* ZnSnPAs in Pmm2, -0.5% uniaxial strain along [010]: revPBE+D3(BJ) energy relative to the unstrained cell 0.188 meV/atom, uniaxial stress, positive in tension -0.499 GPa
* Hf3ZrN4 in Pm-3m: r2SCAN meta-GGA density of states within about 0.2 eV of the Fermi level 0.306 states/eV per atom
* SnBiInTe4, two-dimensional crystal: vdW-DF calculated smallest direct gap 0.694 eV
* Pd6Si2Ge in P-62m: revTPSS (remark: doubtful: it includes the strain energy of another functional's geometry) energy relative to the P-6 order 35.80 meV/atom
* ZrPtS4 in P2/m, #10: PBE+rVV10L hole mass (harmonic mean over directions) 0.520 m_e
* Nb3MoS8 in Pmm2, #25: rev-vdW-DF2 volume 19.0 Å³/atom
* Cs2SnPbI6 in P4/mmm, #123: rSCAN (remark: doubtful: it includes the strain energy of another functional's geometry) formation energy -1.21 eV/atom
* Ta5Ge3 in I4/mcm, #140, +1% (001) biaxial strain: DFT (PBE) volume 17.0 Å³/atom
* B2AlN3 in Imm2, #44: DFT (PBEsol) bulk modulus 302 GPa
* AlB2As3 in P3m1, #156: SevenNet-l3i5 (machine-learned potential) elastic constant C44 30.66 GPa, Poisson's ratio (Hill average) 0.263, Vickers hardness (empirical estimate) 5.953 GPa, longitudinal speed of sound in a polycrystal 5.154 km/s, transverse speed of sound in a polycrystal 2.923 km/s, elastic Debye temperature 380.9 K
* MgCdSn2O6 in Pmn21: PET-OMAD-S (machine-learned potential) volume 11.6 Å³/atom
* molybdenum phosphide (MoP) in P-6m2, #187, at p = 10 GPa: DFT-LDA volume 13.4 Å³/atom; vs measured: MoP (P-6m2) at ambient pressure: volume = 14.35 Å³/atom (diffraction)
* RuPt2NiSi4 in Pm, #6: r2SCAN meta-GGA density 9.849 g/cm³, mean distance to the nearest neighbour 2.370 Å, lattice constant a 5.422 Å, lattice constant b 3.417 Å, lattice constant c 6.026 Å, β of the conventional cell 90.52 °
* Al4Se3S in P3m1, #156: HSE06 hybrid DFT calculated smallest direct gap 3.159 eV
* BaAuBi in P63/mmc, on the lattice of BaAgBi: LDA (VWN) calculated band gap 0.00 eV
* Ti2CrN3 in C2/c, #15: r2SCAN meta-GGA density of states within about 0.4 eV of the Fermi level 0.436 states/eV per atom, spin polarisation near the Fermi level 10.87 %, largest spin moment on one atom 2.477 μB
* Hf2NbTiO8 in P-42m, #111, uniaxial strain ε = +0.8% along [001]: DFT (PBE) largest spin moment on one atom 0.730 μB, energy relative to the unstrained cell 0.716 meV/atom, uniaxial stress, positive in tension 2.998 GPa
* RuNi3Ge4 in Pm, #6: DFT-LDA calculated band gap 0.00 eV
* Hf2ZrTiN4 in P2/m, #10: SCAN density of states within about 0.2 eV of the Fermi level 0.343 states/eV per atom
* Sc2Hf2Al3 in P6/mmm, #191: PET-MAD-S 1.6 (machine-learned potential) elastic constant C44 59.10 GPa
* W2GeSi3 in Amm2, #38, +3% (100) biaxial strain: PET-OMAD-S (machine-learned potential) energy relative to the unstrained cell 36.47 meV/atom, mean in-plane stress, positive in tension 13.20 GPa
* GeSi3 in P3m1, #156, -1.2% (0001) biaxial strain: DFT (PBEsol) strain normal to the (0001) plane 0.419 %
* cubic spinel zinc indate, +1% (001) biaxial strain: DFT (PBE) energy relative to the unstrained cell 1.380 meV/atom, mean in-plane stress, positive in tension 1.809 GPa
* sodium bismuth sulfide (NaBiS2) in P4/mmm, #123, at p = 4 GPa: r²SCAN+D3(BJ) volume 21.2 Å³/atom